According to DFT (PBEsol), HgGeO3 in R32 (-3% biaxial strain in the (0001) plane) has a V/N of 11 A^3/atom. At the EDIP (force field) level, silicon-III (at p = 1.5 GPa) (remark: without LO-TO splitting) shows a top zone-centre optical mode of 553 cm⁻¹. As measured, Si (Fd-3m) at ambient pressure has a highest zone-centre phonon of 520.9 cm⁻¹ (Raman).